First-principles data

* Mn2IrAl2B2 (Cmmm, no. 65): GGA-PBEsol volume 10.2 Å³/atom
* aluminum antimonide (Cm, no. 8): PET-OMAD-S (machine-learned potential) volume 24.4 Å³/atom; vs experiment: AlSb (F-43m): volume = 28.86 Å³/atom (diffraction)
* KGdO2 (R-3m, no. 166): GGA-PBEsol volume 16.3 Å³/atom
* WTi2Si2C5 (R3m, no. 160), pressure: 2.5 GPa: r²SCAN volume 11.8 Å³/atom